- Li2AlCl5 (space group #4): r²SCAN ε$_∞$ 2.46
- BiOI (bismuth oxyiodide) (space group Pnma, #62): r²SCAN ε$_∞$ 7.04
- spinel ZnCr$_2$Se$_4$: PBE+U ε$_∞$ 11.73, min. optical phonon freq. (Γ point) 90 cm⁻¹, phonon ω$_{max}$ 287 cm⁻¹; vs experiment: electronic permittivity 8 (cubic normal spinel, single crystal, 295 K, Lorentz fit of infrared reflectivity up to 5000 cm-1)
- Pb$_2$SiSe$_4$ (space group Pnma, #62): r²SCAN ε$_∞$ 9.28